Computed values

KRuS$_{3}$ in R$\bar{3}$m by r2SCAN meta-GGA -> bulk elastic modulus 35 GPa
half-Heusler ZrCoBi by MACE-MPA-0 (machine-learned potential) -> bulk elastic modulus 150 GPa
Pt4Pd3 in Immm by EAM (force field) -> bulk elastic modulus 273 GPa
Zr$_{3}$Co$_{2}$Ga$_{4}$ in C2/m by MACE-MPA-0 (machine-learned potential) -> bulk elastic modulus 118 GPa
NaCl-type PuSe by DFT (PBEsol) -> bulk elastic modulus 76 GPa [measured: bulk modulus 98 GPa (high-pressure experiment)]
Nb3V in Fm-3m by PET-MAD-S 1.6 (machine-learned potential) -> bulk elastic modulus 127 GPa
Ti7Fe6 in R-3m by SevenNet-0 (machine-learned potential) -> bulk elastic modulus 121 GPa
Ba2SrIn2As4 in C2/m by r2SCAN meta-GGA -> bulk elastic modulus 40 GPa
SrCa$_{3}$Rh in P$\bar{1}$ by MACE-MPA-0 (machine-learned potential) -> bulk elastic modulus 22 GPa
Mn2Fe2CoPd2Ni in Fmmm by MACE-MPA-0 (machine-learned potential) -> bulk elastic modulus 149 GPa
Ti$_{4}$C$_{2}$SnPb in P2/m by HSE12s -> bulk elastic modulus 141 GPa
HgZn2STeSe in Cm, #8 by Stillinger-Weber (force field) -> bulk elastic modulus 70 GPa
Nb$_{3}$Co in Pm$\bar{3}$n by BEEF-vdW -> bulk elastic modulus 189 GPa
CaO$_{3}$ in Aea2 by DFT (PBEsol) -> bulk elastic modulus 78 GPa
HfZr$_{5}$C$_{3}$O$_{2}$ in Cm by r2SCAN meta-GGA -> bulk elastic modulus 194 GPa
RhNiGe in F$\bar{4}$3m by PET-OMat-S (machine-learned potential) -> bulk elastic modulus 164 GPa
LaPd2Zn2 in Fmmm by r2SCAN meta-GGA -> bulk elastic modulus 97 GPa
Ti$_{5}$ReMo$_{2}$ in Pmm2 by DFT (PBEsol) -> bulk elastic modulus 163 GPa
Sc$_{3}$AlTe$_{6}$ in R$\bar{3}$ by SevenNet-l3i5 (machine-learned potential) -> bulk elastic modulus 37 GPa
MoCo$_{3}$Al$_{2}$ in P4/mmm by PET-OMat-S (machine-learned potential) -> bulk elastic modulus 198 GPa
Mg$_{2}$Pd$_{5}$Ag$_{3}$Au$_{2}$ in Cm by EAM (force field) -> bulk elastic modulus 119 GPa
Ti4Rh4AsP3 in P-43m by r2SCAN meta-GGA -> bulk elastic modulus 181 GPa
WCo$_{3}$Al$_{2}$ in P4/mmm by EAM (force field) (remark: doubtful: it relaxed to a cell whose proportions differ from the given one's by over 8%) -> bulk elastic modulus 122 GPa
ScGe$_{2}$TaO$_{8}$ in I$\bar{4}$m2 by SevenNet-0+D3(BJ) (machine-learned potential) -> bulk elastic modulus 206 GPa
MgAsSe$_{3}$ in R$\bar{3}$ by PET-OMAD-S+D3(BJ) (machine-learned potential) -> bulk elastic modulus 34 GPa
SrAg$_{2}$Al$_{2}$ in P4/nmm by DFT (PBEsol) -> bulk elastic modulus 66 GPa
SrPd$_{2}$P$_{4}$ in I4/mmm by DFT (PBEsol) -> bulk elastic modulus 105 GPa
Hf$_{2}$SiGeO$_{8}$ in I$\bar{4}$m2 by DFT (PBEsol) -> bulk elastic modulus 225 GPa
Fe$_{5}$Co$_{3}$B$_{8}$ in Pmm2 by DFT (PBEsol) -> bulk elastic modulus 311 GPa
Tl$_{4}$InI$_{5}$ in Immm by PET-OMAD-S (machine-learned potential) -> bulk elastic modulus 16 GPa
Sc$_{2}$Rh$_{4}$ZnSn in R$\bar{3}$m by DFT (PBEsol) -> bulk elastic modulus 176 GPa
Sc3RhNi2SiGe2 in Amm2 by PET-OMat-S (machine-learned potential) -> bulk elastic modulus 129 GPa